Cu3 Ga1 P2 (I-42d, tetragonal) was studied in HSEsol, where its heat of formation equals -0.13 eV per atom.
Experiment gives Bi2WO6 (Pca21) a formation enthalpy of -1441 kJ/mol (oxide-melt solution calorimetry). Within HSE06, Bi2WO6 (Aea2) is found to have a heat of formation of -1.65 eV per atom.
ordered Sc2In0.5Ga0.5 (P-6m2, hexagonal) was studied in r2SCAN, where its heat of formation equals -0.49 eV per atom.
Cu1 Ga1 Mn2 O6 (C2/c, monoclinic) was studied in r2SCAN+U, where its heat of formation equals -1.71 eV per atom.
Rh1 Se5 Y6 (C2/m, monoclinic) was studied in r2SCAN, where its heat of formation equals -1.85 eV per atom.
Mo3 O8 (P21, monoclinic) was studied in r2SCAN+U, where its heat of formation equals -1.91 eV per atom.
Ga7 Se10 (R32, rhombohedral) was studied in r2SCAN+rVV10, where its heat of formation equals -0.68 eV per atom.
Within r2SCAN+rVV10, K2BaO2 (P-3m1) is found to have a heat of formation of -1.82 eV per atom.
LuCuO2 (P63/mmc) was studied in r2SCAN, where its heat of formation equals -2.58 eV per atom.
Within r2SCAN, Co1 Si2 Ti2 (C2/m, monoclinic) is found to have a heat of formation of -0.75 eV per atom.
Sr7PbO8 (Fm-3m) was studied in r2SCAN, where its heat of formation equals -2.75 eV per atom.
Within r2SCAN, La11 S8 Se8 (C2, monoclinic) is found to have a heat of formation of -2.40 eV per atom.
Within r2SCAN, O16 Si3 V10 (R-3m, rhombohedral) is found to have a heat of formation of -2.50 eV per atom.
Within r2SCAN, F5 I1 Sc2 (P4/mbm, tetragonal) is found to have a heat of formation of -3.76 eV per atom.
In the lab, LiReO4 (phase not stated) shows a formation enthalpy of -1060.4 kJ/mol (298.15 K). lithium perrhenate (I41/acd, tetragonal) was studied in r2SCAN, where its heat of formation equals -1.97 eV per atom.
Within r2SCAN, Pr1 Rh1 Si1 (P4/nmm, tetragonal) is found to have a heat of formation of -0.99 eV per atom.